DFT results

[r2SCAN] Cd4HgSeTe4 in I-4: volume = 33.9 Å³/atom
[LDA] Ca₄TeSIBr in P2/m: volume = 27.3 Å³/atom
[r2SCAN] AgAlO2 in Pna21, +4.5% uniaxial strain along [001]: volume = 12.9 Å³/atom; vs measured: unstrained AgAlO2 (Pna21): volume = 12.73 Å³/atom (diffraction)
[PET-OMat-S (machine-learned potential)] Pb₃SSe₂ in C2/c: volume = 29.0 Å³/atom
[LDA] Rb₂Ca₂SbBi in P4mm: volume = 38.5 Å³/atom
[PBEsol] LiFeO₃ in R3̄: volume = 9.2 Å³/atom
[HISS] La₂AgAl₇ in P4mm: volume = 21.0 Å³/atom
[PBEsol] ZrTaTi₂Ge₂ in P4mm: volume = 16.7 Å³/atom
[SCAN+rVV10] Hg₂Pb₂AsP₂Sb in C2: volume = 29.0 Å³/atom
[rVV10] SnMo2S5Se in Cm: volume = 21.2 Å³/atom
[r2SCAN] LuZr₃N₄ in Cmmm: volume = 12.3 Å³/atom
[PBEsol] BaLaCuO₄ in I4mm: volume = 13.7 Å³/atom
[PBEsol] chalcopyrite zinc germanium arsenide in I4̄2d: volume = 22.4 Å³/atom; vs measured: volume = 22.40 Å³/atom (diffraction)
[SevenNet-0+D3(BJ) (machine-learned potential)] CsPdO6Br in P312: volume = 17.3 Å³/atom
[HSE06] AuSbAs in P3m1: volume = 21.9 Å³/atom
[rVV10] TiGeSn₂S₄Se₄ in P1 (remark: doubtful: it relaxed to a cell whose proportions differ from the given one's by over 8%): volume = 24.1 Å³/atom
[BEEF-vdW] FrKI₂ in R3̄m, +1.5% biaxial strain in the (0001) plane: volume = 56.9 Å³/atom
[LDA] cubic perovskite barium tin oxide: volume = 13.7 Å³/atom; vs measured: volume = 13.87 Å³/atom (diffraction)
[PET-OMAD-S (machine-learned potential)] CdIn2S4 in I4/m: volume = 25.1 Å³/atom; vs measured: CdIn2S4 (Fd-3m): volume = 22.48 Å³/atom (diffraction)
[LDA] MgO (magnesia) in R3m: volume = 11.6 Å³/atom; vs measured: MgO (Fm-3m): volume = 9.35 Å³/atom (300 K, diffraction)
[PBEsol] Be₂AgGaSe₄ in I4̄2m: volume = 20.3 Å³/atom
[PET-OMAD-S (machine-learned potential)] CdSnPAs in R3m: volume = 26.7 Å³/atom
[PET-OMat-S (machine-learned potential)] Al₃As₂Sb in P31m: volume = 25.6 Å³/atom
[r2SCAN+rVV10] SrMgZn₂Ge₂ in P3̄m1, -0.8% biaxial strain in the (0001) plane: volume = 20.3 Å³/atom